First-principles data

According to PBE, AlAs2Ga2Sb (#156) (-1% uniaxial strain along [11-20]) has a length of lattice vector a of 4.184 Å, a lattice parameter c of 10.26 Å, a density of 4.708 g/cm³, an average nearest-neighbour interatomic distance of 2.514 Å, a minimum first-shell coordination distance d_min of Sb of 2.616 Å and a maximum first-shell bond length around antimony of 2.682 Å.
According to PBEsol, orthorhombic Br2Ca has a length of lattice vector a of 6.505 Å, a length of lattice vector b of 6.851 Å, a lattice parameter c of 4.301 Å, a density of 3.463 g/cm³, an average nearest-neighbour interatomic distance of 2.870 Å and a minimum first-shell coordination distance d_min of Ca of 2.870 Å. In the lab, it shows a = 6.584, b = 6.871, c = 4.342 Å (diffraction, on the paper's own axes) and a density of 3.38 g/cm³ (298 K).
According to PBEsol, a freestanding sheet of S6SnTiV has a length of lattice vector a of 3.377 Å, a length of lattice vector b of 18.03 Å, an average nearest-neighbour interatomic distance of 2.382 Å and a thickness between the outermost atoms of 2.942 Å.
At the PBEsol level, Si2GeN4 (P21/m) (+1.2% biaxial strain in the (100) plane) shows a length of lattice vector a of 7.709 Å, a length of lattice vector b of 3.000 Å, a lattice parameter c of 7.866 Å, a density of 3.902 g/cm³, an average nearest-neighbour interatomic distance of 1.756 Å and a minimum first-shell coordination distance d_min of Si of 1.733 Å.
At the PBEsol level, MgO (#136) (-2% uniaxial strain along [001]) shows a length of lattice vector a of 5.552 Å, a lattice parameter c of 3.209 Å, a density of 2.706 g/cm³, an average nearest-neighbour interatomic distance of 1.948 Å, a minimum first-shell coordination distance d_min of Mg of 1.948 Å and a maximum first-shell bond length around magnesium of 1.996 Å. Measurements on unstrained MgO (magnesia, Fm-3m) find a density of 3.58 g/cm³.
At the PBEsol level, Sc3InN4 (C2/m) (+1% biaxial strain in the (001) plane) shows a length of lattice vector a of 10.66 Å, a length of lattice vector b of 3.235 Å, a lattice parameter c of 5.496 Å, a density of 5.443 g/cm³, an average nearest-neighbour interatomic distance of 2.217 Å and a minimum first-shell coordination distance d_min of In of 2.303 Å.
At the PBE level, AlAsAuI (#160) (+1.6% biaxial strain in the (0001) plane) shows a length of lattice vector a of 4.248 Å, a lattice parameter c of 22.30 Å, a density of 6.086 g/cm³, an average nearest-neighbour interatomic distance of 2.516 Å, a minimum first-shell coordination distance d_min of Au of 2.418 Å and a maximum first-shell bond length around gold of 2.418 Å.
According to r2SCAN, O6RuSr2Zr (#87) (+3% biaxial strain in the (001) plane) has a length of lattice vector a of 5.837 Å, a lattice parameter c of 7.977 Å, a density of 5.664 g/cm³, an average nearest-neighbour interatomic distance of 2.145 Å, a minimum first-shell coordination distance d_min of Ru of 1.943 Å and a maximum first-shell bond length around ruthenium of 2.037 Å.
At the PBEsol level, CoFe4 (#69) (+1.5% uniaxial strain along [100]) shows a length of lattice vector a of 2.831 Å, a length of lattice vector b of 3.934 Å, a lattice parameter c of 19.67 Å, a density of 8.562 g/cm³, an average nearest-neighbour interatomic distance of 2.418 Å and a minimum first-shell coordination distance d_min of Co of 2.415 Å.
According to PBEsol, Ta2W3 (#69) (-1% uniaxial strain along [100]) has a length of lattice vector a of 3.148 Å, a length of lattice vector b of 4.572 Å, a lattice parameter c of 22.69 Å, a density of 18.58 g/cm³, an average nearest-neighbour interatomic distance of 2.729 Å and a minimum first-shell coordination distance d_min of Ta of 2.770 Å.
At the r2SCAN level, Sc2InAl2N5 (Immm) (+3% uniaxial strain along [100]) shows a length of lattice vector a of 3.187 Å, a length of lattice vector b of 4.385 Å, a lattice parameter c of 15.41 Å, a density of 5.069 g/cm³, an average nearest-neighbour interatomic distance of 2.145 Å and a minimum first-shell coordination distance d_min of Sc of 2.159 Å.
At the PBE+U level, Li2Na3O4V (#31) shows a length of lattice vector a of 7.834 Å, a length of lattice vector b of 5.452 Å and a lattice parameter c of 5.830 Å.